DFT results

PBE+D3(BJ) predicts that TiMo2ReS8 (Pmm2) (+1% biaxial strain in the (010) plane) has a cell volume per atom of 17.4 Å3/atom. r2SCAN+rVV10 gives Cd3SeTe2 (Imm2) (+1.5% biaxial strain in the (010) plane) a cell volume per atom of 33.0 Å3/atom. MACE-MPA-0 (machine-learned potential) gives CdZnS2 (P-4m2) (P-4m2 order) a cell volume per atom of 23.0 Å3/atom. LDA gives NiAl (Pnma) a cell volume per atom of 11.4 Å3/atom. In the lab, NiAl (Pm-3m) shows a volume of 11.96 Å³/atom (diffraction). BLYP gives Cu5NiSn2 (Pmm2) a cell volume per atom of 15.4 Å3/atom. PBE predicts that NbVO5 (Cm) (+1.5% biaxial strain in the (001) plane) has a cell volume per atom of 13.6 Å3/atom. MACE-MPA-0+D3(BJ) (machine-learned potential) predicts that BiSbTe2 (P3m1) (-1.2% biaxial strain in the (0001) plane) has a cell volume per atom of 32.4 Å3/atom. r2SCAN gives KScZr2O6 (Amm2) a cell volume per atom of 14.1 Å3/atom. MACE-MPA-0 (machine-learned potential) gives Ba2PbWO6 (I4/m) a cell volume per atom of 17.0 Å3/atom. SevenNet-0 (machine-learned potential) predicts that Cd5SSe2Te2 (R3m) (+1% uniaxial strain along [0001]) has a cell volume per atom of 31.7 Å3/atom. MACE-MPA-0 (machine-learned potential) gives Co5Pd (P-3m1) (-0.8% uniaxial strain along [1-100]) a cell volume per atom of 11.8 Å3/atom. r2SCAN predicts that cubic SrTiO3 (Pm-3m) has a cell volume per atom of 12.0 Å3/atom. Experiment gives it a volume of 11.91 Å³/atom (diffraction). PBEsol gives Ge5Si3C2 (R3m) (-3% biaxial strain in the (0001) plane) a cell volume per atom of 16.5 Å3/atom. LDA predicts that OsRh3B8 (Amm2) has a cell volume per atom of 8.9 Å3/atom. rev-vdW-DF2 predicts that Al2PSb (P-4m2) (+1.2% uniaxial strain along [100]) has a cell volume per atom of 25.3 Å3/atom. PBEsol gives ZrSiO4 (Cmmm) (at 3 GPa) a cell volume per atom of 10.1 Å3/atom. As measured, ZrSiO4 (I41/amd) at ambient pressure has a volume of 10.99 Å³/atom (diffraction). PBEsol predicts that Pb3Ge5 (P3m1) has a cell volume per atom of 28.2 Å3/atom. PBE predicts that Sn3Si3C4Ge2 (P3m1) (at 20 GPa) has a cell volume per atom of 14.3 Å3/atom. PET-OMAD-S (machine-learned potential) gives SrGa2 (P6/mmm) (+0.8% uniaxial strain along [1-100]) a cell volume per atom of 25.1 Å3/atom. PBE predicts that CdTe (P63/mmc) has a cell volume per atom of 35.1 Å3/atom. Experiment gives CdTe (F-43m) a volume of 34.01 Å³/atom (diffraction). rev-vdW-DF2 predicts that CrPCl (P-6m2) (at 4 GPa) has a cell volume per atom of 18.2 Å3/atom. PBE+D3(BJ) predicts that HfPd2Te4Se2 (P3m1) (+1.6% biaxial strain in the (0001) plane) has a cell volume per atom of 24.3 Å3/atom. PET-OMat-S (machine-learned potential) predicts that Ta2Nb2Si3Ge (Pm) (-0.75% biaxial strain in the (001) plane) has a cell volume per atom of 16.3 Å3/atom. MACE-MPA-0 (machine-learned potential) gives Sn2PbSi (Pmm2) (+1.5% biaxial strain in the (001) plane) a cell volume per atom of 33.0 Å3/atom. PET-MAD-S 1.6 (machine-learned potential) gives ReO3-type AlF3 (-3% biaxial strain in the (001) plane) a cell volume per atom of 11.0 Å3/atom. Experiment gives unstrained AlF3 (R-3c) a volume of 10.90 Å³/atom (diffraction). PBEsol predicts that zinc-blende GaSb (-0.8% uniaxial strain along [001]) has a cell volume per atom of 28.5 Å3/atom. LDA predicts that InGaAs2 (P3m1) has a cell volume per atom of 24.9 Å3/atom. PBEsol gives TaVS5 (I4mm) a cell volume per atom of 30.9 Å3/atom. rev-vdW-DF2 gives LiBS2 (P3m1) (-2% uniaxial strain along [0001]) a cell volume per atom of 14.9 Å3/atom. PET-OMat-S (machine-learned potential) predicts that In2AlGaN4 (Cm) (-0.5% biaxial strain in the (100) plane) has a cell volume per atom of 13.4 Å3/atom. PBE predicts that WO3 (P4/nmm) (+3% uniaxial strain along [110]) has a cell volume per atom of 14.3 Å3/atom. When unstrained WO3 (P4/nmm) is measured, the volume is 13.83 Å³/atom (diffraction). PET-OMAD-S (machine-learned potential) predicts that AgPd6AuSn4 (C2/m) (+2% biaxial strain in the (001) plane) has a cell volume per atom of 17.0 Å3/atom.